Simulation summary

According to rev-vdW-DF2, MoSe4Ti (space group P-6m2, #187) (at 6 GPa) has an a of 3.311 angstrom, a unit cell dimension c of 12.06 angstrom, a density of 6.667 g/cm³ and a mean nearest-neighbor separation of 2.522 angstrom.
At the PBEsol level, PdTi2Zn (space group P4/mmm, #123) (+2% biaxial strain in the (001) plane, other dimensions held) (remark: without LO-TO splitting) shows a maximum zone-center phonon frequency (no LO-TO splitting) of 238 1/cm.
According to HSE06, B2NP (space group P-4m2, #115) (-2.4% biaxial strain in the (001) plane) has a calculated E_g^dir of 1.392 eV.
According to PBE, MoS8V2W (space group P-6m2, #187) has a density of states within about 0.4 eV of the Fermi energy of 0.272 states/eV per atom, a degree of spin polarisation around E_F of -22.25 % and a maximum local spin moment of 0.917 μ_B.
At the PBE level, La2O6ScTi (space group P4/mmm, #123) shows a volume per atom of 13.0 Å³ per atom.
At the PBE level, AlCu2GaO4 (space group P-3m1, #164) (-2.4% biaxial strain in the (10-10) plane) shows an elastic strain energy of 17.15 meV atom⁻¹ and a mean biaxial stress (tension positive) of -10.63 GPa.
At the PBEsol level, α-cristobalite silica (+1% uniaxial strain along [001]) shows a mean lateral strain ε_lat of 0.139 %.
According to PBE, B2Fe5Pd5 (space group F-43m, #216) has an a of 10.61 angstrom.
At the RPBE level, merenskyite (palladium ditelluride) (+3.6% biaxial strain in the (0001) plane) shows a volume per atom of 26.8 Å³ per atom. Experimentally, unstrained PdTe2 (P-3m1) has a volume of 23.90 Å³/atom (113 K, diffraction).
According to PBEsol, silver antimony selenide (space group P3m1, #156) (at 6 GPa) has a calculated E_g^dir of 0.435 eV.
At the BLYP level, C2HfN4NbTa4 (space group P3m1, #156) shows a density of states within about 0.4 eV of the Fermi energy of 0.454 states/eV per atom.
According to PET-OMAD-S (machine-learned potential), ordered Ge0.6Si0.4 (space group R-3m, #166) (+2.4% biaxial strain in the (0001) plane) has a volume per atom of 22.3 Å³ per atom.